We ran GGA-PBEsol on AgYO2 in P63/mmc (-0.5% biaxial strain in the (11-20) plane) (remark: without LO-TO splitting) and found that its ω_max(Γ) is 662 1/cm.
We ran GGA-PBEsol on In1 N4 Sc1 Y2 in Cm (remark: without LO-TO splitting) and found that its ω_max(Γ) is 586 1/cm.
When YInGa4N6 in Cm is calculated with PET-MAD-S 1.6+D3(BJ) (machine-learned potential) (remark: without LO-TO splitting), the ω_max(Γ) is 721 1/cm.
When C5 Si3 in P-43m is calculated with GGA-PBE (remark: without LO-TO splitting), the ω_max(Γ) is 882 1/cm.
We ran PET-OMat-S (machine-learned potential) on Si5 Sn1 in P3m1 (remark: without LO-TO splitting) and found that its ω_max(Γ) is 478 1/cm.
When Al4 C2 Ge1 in R3m is calculated with PET-MAD-S 1.6 (machine-learned potential) (remark: without LO-TO splitting), the ω_max(Γ) is 831 1/cm.
We ran GFN1-xTB (tight binding) on 3R-WS2 in R3m (+2% biaxial strain in the (10-10) plane) (remark: without LO-TO splitting) and found that its ω_max(Γ) is 439 1/cm. In the lab, WS2 (P63/mmc) shows a highest zone-centre phonon of 438 cm⁻¹ (at 300 K, by infrared reflectance, on a pressed pellet).
We ran GGA-PBEsol on GeSnO3 in Amm2 (remark: without LO-TO splitting) and found that its ω_max(Γ) is 707 1/cm.
We ran PET-OMat-S (machine-learned potential) on C3 Cr1 Hf1 W1 in P3m1 (remark: without LO-TO splitting) and found that its ω_max(Γ) is 647 1/cm.
When N1 Ta1 in F-43m (on the lattice of HfN) is calculated with GGA-PBEsol (remark: without LO-TO splitting), the ω_max(Γ) is 307 1/cm.
When CrSe2 in P63/mmc (-1% biaxial strain in the (0001) plane) is calculated with LDA (remark: without LO-TO splitting), the ω_max(Γ) is 417 1/cm.
We ran SevenNet-0 (machine-learned potential) on As1 Cu1 Te2 in R-3m (remark: without LO-TO splitting) and found that its ω_max(Γ) is 148 1/cm.
We ran GFN1-xTB (tight binding) on PtS2 in P-3m1 (remark: without LO-TO splitting) and found that its ω_max(Γ) is 258 1/cm. In experiments on PtS2 (P-3m1), the highest zone-centre phonon is 343 cm⁻¹ (film, Raman).
We ran GGA-PBE on ordered HgSe0.5Te0.5 in P-4m2 (-3% uniaxial strain along [001]) (remark: without LO-TO splitting) and found that its ω_max(Γ) is 140 1/cm.
We ran GGA-PBEsol on ordered Sn0.125Si0.875C in P3m1 (remark: without LO-TO splitting) and found that its ω_max(Γ) is 934 1/cm.
We ran GGA-PBEsol on Br1 Cl2 Cs3 in Immm (-3.6% uniaxial strain along [100]) (remark: without LO-TO splitting) and found that its ω_max(Γ) is 121 1/cm.
When Cd1 Hg1 Se1 Te1 in Pmm2 (on the lattice of HgZnSeTe) is calculated with GGA-PBEsol (remark: without LO-TO splitting), the ω_max(Γ) is 211 1/cm.
We ran GGA-PBE on dhcp Al (+3% biaxial strain in the (0001) plane) (remark: without LO-TO splitting) and found that its ω_max(Γ) is 330 1/cm.
We ran MACE-MPA-0 (machine-learned potential) on LaLuO3 in R-3c (remark: without LO-TO splitting) and found that its ω_max(Γ) is 633 1/cm.
When Ga4 Ge1 in R-3m is calculated with MACE-MPA-0 (machine-learned potential) (remark: without LO-TO splitting), the ω_max(Γ) is 288 1/cm.
We ran PET-OMAD-S (machine-learned potential) on ordered GaP0.5As0.5 in P3m1 (on the lattice of In2PAs) (remark: without LO-TO splitting) and found that its ω_max(Γ) is 253 1/cm.
We ran PET-OMAD-S (machine-learned potential) on Pd2BiAs in P-6m2 (remark: without LO-TO splitting) and found that its ω_max(Γ) is 191 1/cm.
When ordered AlP0.5As0.5 in P3m1 is calculated with GGA-PBEsol (remark: without LO-TO splitting), the ω_max(Γ) is 412 1/cm.
When pyrite-type PdSb2 is calculated with MACE-MPA-0 (machine-learned potential) (remark: without LO-TO splitting), the ω_max(Γ) is 177 1/cm.